Al4 Ca1 N10 Ti5 (P3m1, trigonal)
functional: DFT (r2SCAN)
G: 147 GPa
E-modulus: 365 GPa

C3 In1 Te1 (P-6, hexagonal)
functional: rev-vdW-DF2
V/N: 20.4 Å3/atom

C1 Hf1 Ta1 W2 (P4/mmm, tetragonal)
functional: DFT (r2SCAN)
bulk modulus B: 255 GPa

Bi2 F1 O4 (C2/c, monoclinic)
functional: r²SCAN+rVV10
ΔH_f: -1.12 eV atom⁻¹

Br6 In1 Nb1(10-12) slab (P312, trigonal)
functional: r²SCAN+rVV10
remark: may be polar
γ_surf: 0.15 J m⁻²

ordered K₁.₈₇₅Na₀.₁₂₅NiO₂ (P4/mmm, tetragonal)
functional: r²SCAN+U
V/N: 19.3 Å3/atom

CmVO₄ (P2₁/c, monoclinic)
functional: r²SCAN+U
density: 7.59 g/cm³
energy above the convex hull of competing phases: 43 meV atom⁻¹

La1 Ni1 O6 Sb1 (P312, trigonal)
functional: DFT (r2SCAN)
electronic contribution to the dielectric constant from r2SCAN: 5.36

Ag3 P1 Se4 (C2, monoclinic), temperature: 600, doping: 21
functional: r²SCAN with spin-orbit coupling
electron conductivity effective mass at n = 10²¹ cm⁻³ and 600 K: 0.91 m_0
peak thermoelectric power factor (PF) for electrons at 600 K with a constant relaxation time of 10 fs: 5.6 μW/(cm K²)
n-type PF_max (best axis, 600 K, τ = 10 fs): 26.7 μW/(cm K²)
inertial (conductivity) effective mass at 10²¹ holes/cm³ and 600 K: 1.86 m_0
maximum p-type power factor at 600 K (τ = 10 fs): 40.8 μW/(cm K²)
peak thermoelectric power factor (PF) for holes along the most favourable axis at 600 K with a constant relaxation time of 10 fs: 55.4 μW/(cm K²)

Li4 O5 Te1 (I4/m, tetragonal)
functional: DFT (r2SCAN)
ΔH_f: -1.89 eV atom⁻¹

Au1 Mn1 O5 Tl1 (Pbam, orthorhombic)
functional: r²SCAN+U
G: 26 GPa
E-modulus: 72 GPa

Bi2 Cl1 O4 Y1 (P4/mmm, tetragonal)
functional: r²SCAN+rVV10
V/N: 16.4 Å3/atom
measured: volume = 16.46 Å³/atom (diffraction)

B4 N1 Sc2 Ti1 (R-3m, rhombohedral)
functional: DFT (r2SCAN)
G: 212 GPa
E-modulus: 481 GPa

Cs2 Sn1 Te4 Zn1 (C2/c, monoclinic)
functional: hybrid DFT (HSE06)
computed smallest direct band-gap energy E_g,dir: 1.33 eV
computed E_g (with SOC): 1.17 eV

CsCuGeSe3 (Fddd), (011) surface
functional: DFT (r2SCAN)
γ_surf: 0.07 J m⁻²

Ag2 Al4 Ga3 S12 Tl1 (P2₁, monoclinic)
functional: DFT (r2SCAN)
G: 20 GPa
E-modulus: 51 GPa